First-principles data

Within HSE06@PBE, BeMgO2 in P3m1 is found to have a computed electronic band gap of 6.12 eV.

Within WC, monoclinic In<sub>2</sub>Al<sub>2</sub>N<sub>3</sub>P in Pm is found to have a computed electronic band gap of 0.00 eV.

Within RPBE, GaAl3S6 in R3 (-0.8% biaxial strain in the (0001) plane) is found to have a computed electronic band gap of 1.93 eV.

Within HSE06@PBE, rhombohedral magnesium iodide in R-3m is found to have a computed electronic band gap of 4.18 eV.

Within DFT (LDA), hexagonal Pd<sub>4</sub>GeGa in P-6m2 (at the lattice parameters of Pd<sub>4</sub>GeSi) is found to have a computed electronic band gap of 0.00 eV.

Within HSE06@PBE, paraelectric lithium niobate (-2% (11-20) biaxial strain) is found to have a computed electronic band gap of 4.46 eV. In the lab, unstrained LiNbO3 (trigonal, R3c) shows a band gap of 4.2 eV (single crystal).

Within MS2, an ultrathin sheet of PbGeS<sub>2</sub>Se<sub>2</sub> is found to have a computed electronic band gap of 0.00 eV.

Within PBE0@PBE, RbAgO in I4/mmm (-0.5% biaxial strain in the (100) plane) is found to have a computed electronic band gap of 3.71 eV.

Within PBE+D3(BJ), monoclinic bismuth disulfide in C2/m (-1% (001) biaxial strain) is found to have a computed electronic band gap of 0.96 eV. In experiments on BiS2 (monoclinic high-pressure phase, C2/m), the band gap is 1.1 eV (powder, UV-Vis-NIR spectroscopy).

trigonal AgCuAl in P3m1 was studied in LDA (VWN), where its computed electronic band gap equals 0.00 eV.

tetragonal Sr<sub>2</sub>HfSnO<sub>6</sub> in P4/mmm (1.5 GPa) was studied in HSE06@PBE, where its computed electronic band gap equals 4.14 eV.

A sheet of Pt3TeS2Se3 (+1% biaxial strain in its plane) was studied in rSCAN, where its computed electronic band gap equals 1.52 eV.

trigonal CaCd<sub>3</sub>Zn<sub>2</sub>S<sub>6</sub> in P3m1 was studied in HSE06@PBE, where its computed electronic band gap equals 2.44 eV.

orthorhombic SiGe in Pmma was studied in HSE06@PBE, where its computed electronic band gap equals 0.86 eV. As measured, Si0.5Ge0.5 (alloy, amorphous) has an optical gap of 1.43 eV (film, hydrogenated a-Si,Ge:H, about 50 at.% Ge, magnetron sputtered, Tauc plot).

monoclinic BaCaMg<sub>4</sub>As<sub>4</sub> in P2/m (-2.4% (001) biaxial strain, out-of-plane dimension fixed) was studied in HSE06@PBE, where its computed electronic band gap equals 1.61 eV.

Within HSE06+D3(BJ), rhombohedral MgZnO<sub>2</sub> in R-3m (ε_[11-20] = +0.5%, uniaxial) is found to have a computed electronic band gap of 4.03 eV. Measurements on Mg0.5Zn0.5O (alloy) find a band gap of 4.5 eV (film).